Computed values

With GGA-PBEsol, we obtain for B33 HfNi(010) surface (space group Cmcm, orthorhombic) (14.6 Å thin film) a surface energy of 1.9 J m-2. Calculations on orthorhombic TiNiSi(100) surface (12.2 Å thin film) with DFT-LDA yield a mean density of states in a window of roughly ±0.2 eV centred on EF of 0.576 states/eV per atom. Calculations on KSbSe2(001) surface (space group P2/c, monoclinic) (6.3 Å thin film) with GGA-PBEsol yield an E_vac − E_CBM of 4.0 eV. Calculations on In substituting for Si (site 4 of 4) in IrPt3Si4 (space group Pm) (1 in 16) with PET-OMat-S (machine-learned potential) yield a ΔE_sub of 1.2 eV. With PET-OMat-S (machine-learned potential), we obtain for an isolated sheet of ordered TaTe1.25S0.75 (remark: doubtful: the cell and its end members may not have kept one structure) an E_mix (reference: TaS2 and TaTe2 sheets of the same type) of -9.599 meV atom⁻¹. With MACE-MPA-0+D3(BJ) (machine-learned potential), we obtain for an isolated sheet of Bi3SbTe6 (space group Cm, monoclinic) (1-layer slab) a formation energy per atom of -0.1 eV per atom. With GGA-PBE, we obtain for an isolated sheet of PbFCl-type PbFI (1-layer slab) a valence band maximum below the vacuum level of 6.4 eV. Calculations on a sheet of 3R-MoSe2 (space group R3m) (4 layers) with r2SCAN+D3(BJ) yield a cleaving energy of 0.5 J m-2. Calculations on an isolated sheet of ordered TiCl1.5Br1.5 (space group R3, rhombohedral) (N = 2 layers) with HSE06 hybrid DFT yield a total magnetic moment per atom of 0.2 μ_B/atom. With GGA-PBEsol, we obtain for CoWP (space group Pnma, orthorhombic) an average volume per atom of 12 Å^3/atom. With GGA-PBEsol, we obtain for fcc Pt an average volume per atom of 15 Å^3/atom. As measured, Pt (Fm-3m) has a volume of 15.09 Å³/atom (diffraction). Calculations on C_{N} (site 4 of 4) in Si2GeN4 (space group P21/m, monoclinic) (1 in every 16 substituted) with GGA-PBE yield an a-axis lattice constant of 7.833 Å, a b of 3.002 Å, a length of lattice vector c of 7.854 Å, a ⟨dNN⟩ (dopant site, 3-fold coordination) of 1.823 Å and a change in average atomic volume of 1.333 %.